First-principles data

When CdCl2-type NiCl2 is calculated with AM05 (remark: it relaxed far from the starting structure), the atomic volume is 31 Å3/atom. As measured, it has a volume of 20.31 Å³/atom (diffraction).

When trigonal Se (P3221) is calculated with DFT (PBEsol), the atomic volume is 24 Å3/atom. In experiments on it, the volume is 27.26 Å³/atom (diffraction).